Simulation summary

## monoclinic CaBiS₂I in C2/m
vdW-DF-cx results
mean atomic volume: 28.2 Å³ per atom

## vanadium(IV) oxide(M1) in P2₁/c
r2SCAN+U results
mean atomic volume: 9.9 Å³ per atom
experiment: volume 9.79 Å³/atom (diffraction)

## ThOF2 in P21/m
DFT (r2SCAN) results
formation energy: -4.29 eV atom⁻¹
experiment: ThOF2 (phase not stated): formation enthalpy -401 kcal/mol (298 K)

## monoclinic SrSiH₆ in C2/c
DFT-PBE results
formation energy: -0.20 eV atom⁻¹